| compound | symmetry | case | theory | result | experiment |
|---|---|---|---|---|---|
| beryllium aluminum boride Be₂AlB₆ | Immm, #71 | - | r2SCAN+rVV10 | D_calc 2.54 g/cm3; E_coh per atom 5.16 eV atom⁻¹; DOS(E_F) 0.019 per eV per atom | - |
| La2Co7 | R-3m | - | DFT-PBE | magnetic moment per atom 0.9 μB/atom | La2Co7 (P63/mmc): saturation moment per atom = 0.733 μB |
| L21 AlMnRh₂ | - | - | DFT-r2SCAN | D_calc 8.79 g/cm3; ΔE vs. competing phases -13 meV/atom; E_coh per atom 5.27 eV atom⁻¹; DOS(E_F) 0.47 per eV per atom | - |
| Zr₂Fe₃Be intermetallic | P6₃/mmc, #194 | - | DFT-r2SCAN | average volume per atom 14 A^3/atom | - |
| Cu2SiO4 | I41/a | - | BEEF-vdW | calculated smallest direct band-gap energy E_g,dir 0.50 eV | - |
| lithium mercury sulfide Li₂HgS₂ | P-4m2, #115 | - | DFT-r2SCAN | D_calc 4.69 g/cm3; ΔE vs. competing phases 44 meV/atom; E_coh per atom 2.86 eV atom⁻¹ | - |
| rubidium potassium gold antimonide Rb₃KAu₂Sb₂ | Pm, #6 | - | DFT-r2SCAN | average volume per atom 37 A^3/atom | - |
| lithium cobalt germanide LiCo₆Ge₆ | P6/mmm, #191 | - | DFT-PBE | average volume per atom 13 A^3/atom | volume = 13.12 Å³/atom (diffraction) |
| L10 PtCo | P4/mmm, #123 | - | r2SCAN+rVV10 | largest atom-resolved magnetic moment 2.19 μ_B; saturation magnetisation μ_0M_s 1.08 T; magnitude of the spin polarisation of the Fermi-level density of states 58 %; energy change from FM to the most stable non-FM ordering 24.8 meV per magnetic atom | ordered moment = 1.7 μB (for Co, on a powder), net moment = 1.2 μB/atom |
| La-4310 | I4/mmm, #139 | - | DFT-r2SCAN | D_calc 7.23 g/cm3; ΔE vs. competing phases 3 meV/atom; E_coh per atom 6.10 eV atom⁻¹; DOS(E_F) 0.09 per eV per atom | La4Ni3O10 (Fmmm): density = 7.16 g/cm³ (powder, 298 K, from literature cell parameters, X-ray density) |
| RhAsO₄ | I4₁md, #109 | - | the RPA on formation and cohesion (on PBEsol's orbitals) | cohesive energy E_coh from ACFDT-RPA 4.04 eV atom⁻¹ | - |
| sodium lithium sulfide NaLiS | P-43m, #215 | - | r2SCANh | magnetic moment per atom 0.0 μB/atom | - |
| tantalum sulfide Ta₂S | P4/nmm, #129 | - | DFT-PBE | average volume per atom 18 A^3/atom | Ta2S (Pbcm): volume = 17.35 Å³/atom (diffraction) |
| strontium lanthanum manganese oxide SrLaMnO₄ | I4mm, #107 | - | r2SCAN+U | D_calc 6.07 g/cm3; ΔE vs. competing phases 1 meV/atom; DOS(E_F) 0.15 per eV per atom | - |
| thallium uranium oxide TlUO₃ | Pm-3m, #221 | - | r2SCAN, at 300 K with vibrations | r2SCAN volume at 300 K including vibrational effects 16.36 A^3/atom | - |
| perovskite GaYO₃ | - | no spin | DFT-r2SCAN | average volume per atom 11 A^3/atom | - |
| silver chromium thiophosphate | P2/c, #13 | - | DFT-PBE | formation energy per atom -0.4 eV atom⁻¹ | - |
| Ru4Pt5Pb | Cmmm | - | DFT-PBE | formation energy per atom 0.0 eV atom⁻¹ | - |
| 3R-niobium disulphide | - | - | r2SCAN+D4 | formation energy per atom -1.2 eV atom⁻¹ | NbS2 (phase not stated): formation enthalpy = -356 kJ/mol (298.15 K) |
| calcium hexafluoroplumbate(IV) | P4₂/m, #84 | - | r2SCAN+rVV10 | D_calc 5.85 g/cm3; E_coh per atom 4.28 eV atom⁻¹ | - |
| monoclinic bismuth antimonate | - | - | DFT-PBE | average volume per atom 14 A^3/atom | volume = 12.86 Å³/atom (293 K, diffraction) |
| barium palladium fluoride BaPdF₄ | Cmc2₁, #36 | - | DFT-r2SCAN | average volume per atom 16 A^3/atom | - |
| manganese chromium sulfide Mn₃CrS₄ | I222, #23 | - | r2SCAN+rVV10 | magnetic moment per atom 0.0 μB/atom | - |
| Ca₂Pt₂Cd intermetallic | Immm, #71 | - | DFT-r2SCAN | formation energy per atom -0.9 eV atom⁻¹ | - |
| titanium monohydride | Cccm, #66 | - | DFT-r2SCAN | formation energy per atom -0.4 eV atom⁻¹ | - |
| potassium palladium chromium fluoride KPdCrF₆ | F-43m, #216 | - | r2SCAN+U fit to orders, mean field | Curie temperature T_C in the mean-field approximation (energy-mapping method) 240 K | - |
| iron tantalum oxide Fe₄Ta₂O₉ | C2, #5 | - | r2SCAN+U | calculated smallest direct band-gap energy E_g,dir 2.46 eV | - |
| Ni₉O₈F₂ | C2/m, #12 | - | r2SCAN+U | D_calc 6.27 g/cm3; ΔE vs. competing phases 33 meV/atom | - |
| P4S6Br2 | P1 | - | r2SCAN+rVV10 | average volume per atom 28 A^3/atom | - |
| bismuth chromium oxide Bi₆Cr₂O₁₅ | Ccc2, #37 | - | r2SCAN+rVV10 | bulk elastic modulus 44 GPa | - |
| Cr₂Na₂SiO₆ | Cm, #8 | - | DFT-PBE | calculated smallest direct band-gap energy E_g,dir 2.46 eV | - |
| cerium vanadium boride CeV₄B₄ | Immm, #71 | - | DFT-r2SCAN | formation energy per atom -0.6 eV atom⁻¹ | - |